DFT results

compound & symmetry & system & expt. & theory & remark & result \\
\hline
rhombohedral V$_{2}$CoNiSi$_{8}$ & R3m, rhombohedral & biaxially strained by +2% in the (0001) plane & - & DFT (PBE) & - & a-axis length 3.723 Å; c 43.51 Å; density 4.237 g/cm^3; mean distance to the closest neighbouring atom 2.367 Å; shortest V–neighbor distance in the first coordination shell 2.519 Å; longest V–neighbour distance in the first coordination sphere 2.685 Å \\
trigonal ZrSi$_{5}$C$_{6}$ & P3m1, trigonal & - & - & GFN1-xTB (tight binding) & - & volume per atom 12 Å3/atom \\
rhombohedral KNa$_{4}$LiSb$_{2}$ & R-3m, rhombohedral & - & - & SevenNet-0+D3(BJ) (machine-learned potential) & - & compression modulus 20 GPa \\
tetragonal Cu$_{2}$HgI$_{4}$ & - & - & Cu2HgI4 (I-42m): band gap = 1.96 eV (film, optical measurement) & PBEsol0 & - & calculated smallest valence-to-conduction band gap at the same k-point 2.125 eV \\
WC-type NbN & - & - & NbN (phase not stated): formation enthalpy = -59 kcal/mol (298 K) & PET-MAD-S 1.6 (machine-learned potential) & - & ΔE$_{f}$ -1.4 eV/atom \\
tetragonal NbVO$_{4}$ & I4$_{1}$md, tetragonal & uniaxial strain ∥ [001]: -1.5% & - & PET-OMat-S (machine-learned potential) & - & volume per atom 12 Å3/atom \\
CuS & P42/mmc & - & - & PET-MAD-S 1.6 (machine-learned potential) & - & frequency of the lowest Γ-point optical mode (negative values denote imaginary frequencies) 133.8 1/cm \\
trigonal MoReS$_{4}$ & P-3m1, trigonal & under 0.5 GPa & - & r²SCAN+rVV10 & - & calculated electronic band gap 0.0 eV \\
orthorhombic Ga$_{2}$AlSb$_{3}$ & C222$_{1}$, orthorhombic & - & - & vdW-DF-cx & - & volume per atom 30 Å3/atom \\
B2 TiOs & Pm-3m, cubic & - & - & DFT (PBE) & - & DOS near E$_{F}$ (about ±0.2 eV) 0.192 states/eV per atom; mean magnitude of the group velocity on the Fermi surface 7.416 10⁵ m/s; orientationally averaged unscreened plasma frequency 4.371 eV; directionally averaged resistivity–mean free path product 19.82 10⁻¹⁶ Ω m² \\
Fe5CuSe6 & R-3 & +1% biaxial strain in the (0001) plane & - & DFT (PBE) & - & volume per atom 16 Å3/atom \\
orthorhombic MgAg$_{2}$ & Cmcm, orthorhombic & under 4 GPa & - & WC & doubtful: it relaxed to a cell whose proportions differ from the given one's by over 8%; without LO-TO splitting & maximum zone-center phonon frequency (no LO-TO splitting) 292 1/cm \\